When In3AlP3As (Aem2) (+1% strain applied along the [010] axis) is calculated with PBEsol, the volume per atom is 24.7 Å³/atom.

We ran GFN1-xTB (tight binding) on TaW3S7Se (P3m1) and found that its volume per atom is 17.2 Å³/atom.

We ran rev-vdW-DF2 on Sc2Ge2Te5 (P-3m1) (+2% biaxial strain in the (0001) plane) and found that its volume per atom is 29.3 Å³/atom.

We ran LDA on Pb2ZrSnO6 (R3m) and found that its volume per atom is 13.7 Å³/atom.

When InGaAl2AsSb3 (Pm) (-1% strain applied along the [010] axis) is calculated with PBEsol, the volume per atom is 28.5 Å³/atom.

When rhombohedral BiAlO3 (R3c) (+1% biaxial strain in the (0001) plane) is calculated with PBE, the volume per atom is 11.7 Å³/atom.

When spinel MgSc2S4 is calculated with WC, the volume per atom is 21.4 Å³/atom. In experiments on it, the volume is 21.43 Å³/atom (diffraction).

We ran PET-OMAD-S+D3(BJ) (machine-learned potential) on Ca4BiI5 (I4/mmm) and found that its volume per atom is 37.8 Å³/atom.

We ran PET-OMat-S (machine-learned potential) on NbCrN2 (P-6m2) and found that its volume per atom is 9.7 Å³/atom.

We ran PET-OMat-S (machine-learned potential) on MnRuCo2Pb2 (P-3m1) (+1.5% uniaxial strain along [1-100]) and found that its volume per atom is 15.9 Å³/atom.

We ran PBEsol on InSn (Pm-3m) and found that its volume per atom is 25.9 Å³/atom.

When AgCuAl2 (P-3m1) is calculated with EAM (force field), the volume per atom is 18.3 Å³/atom.

We ran PBEsol on InAlSn2O6 (R3) (biaxial ε∥ = +1%, (0001) plane) and found that its volume per atom is 12.4 Å³/atom.

We ran SevenNet-l3i5 (machine-learned potential) on Zr2OsCu (P4/mmm) (+0.8% strain applied along the [110] axis) and found that its volume per atom is 17.8 Å³/atom.

We ran SevenNet-0 (machine-learned potential) on Ru3NiSi4 (Pm) and found that its volume per atom is 13.4 Å³/atom.

When GaZrTaO6 (P42nm) (at 7.5 GPa) is calculated with PBE, the volume per atom is 11.4 Å³/atom.

When PtPdNi2 (P4mm) is calculated with PET-OMat-S (machine-learned potential), the volume per atom is 13.2 Å³/atom.

When Li4CuInSn2 (R-3m) is calculated with PBE+D3(BJ), the volume per atom is 16.6 Å³/atom.

When TiNbN2 (P4/mmm) is calculated with PBEsol, the volume per atom is 10.0 Å³/atom.

We ran PBEsol on Y2ScInN4 (R3m) (-1.5% biaxial strain in the (0001) plane) and found that its volume per atom is 12.8 Å³/atom.

When IrPt2NiSi4 (Pm) (biaxial ε∥ = +0.75%, (100) plane) is calculated with PBE, the volume per atom is 14.5 Å³/atom.

When Zn3SSeTe (P3m1) is calculated with rSCAN, the volume per atom is 23.3 Å³/atom.

We ran PBE on CdSb (Pbca) and found that its volume per atom is 30.3 Å³/atom. As measured, CdSb (Pbca) has a volume of 28.46 Å³/atom (diffraction).

When In2GaAs3 (P6_3mc) (biaxial ε∥ = +0.5%, (0001) plane) is calculated with PET-MAD-S 1.6 (machine-learned potential), the volume per atom is 26.8 Å³/atom.

We ran PBE on Dy10FeGa3 (P6_3/mmc) and found that its volume per atom is 26.1 Å³/atom.

We ran PBEsol on SrMg2Bi2 (P-3m1) and found that its volume per atom is 31.4 Å³/atom.

We ran PBE on Ge3Si3N8 (Pm) (-1.6% biaxial strain in the (001) plane) and found that its volume per atom is 11.4 Å³/atom.

We ran PBEsol on ScInN2 (R-3m) and found that its volume per atom is 12.0 Å³/atom.

When InAlNSb (Pm) (biaxial ε∥ = +0.8%, (001) plane) is calculated with PBE+D3(BJ), the volume per atom is 20.0 Å³/atom.

We ran SevenNet-0 (machine-learned potential) on TiCu (P4/mmm) and found that its volume per atom is 14.6 Å³/atom. Experimentally, TiCu (P4/mmm) has a volume of 14.08 Å³/atom (diffraction).

When W2SO9 (Cmmm) (pressurized to 3 GPa) is calculated with BLYP, the volume per atom is 13.7 Å³/atom.

We ran MACE-MPA-0 (machine-learned potential) on Rb4HfSe4 (P-43m) and found that its volume per atom is 37.5 Å³/atom.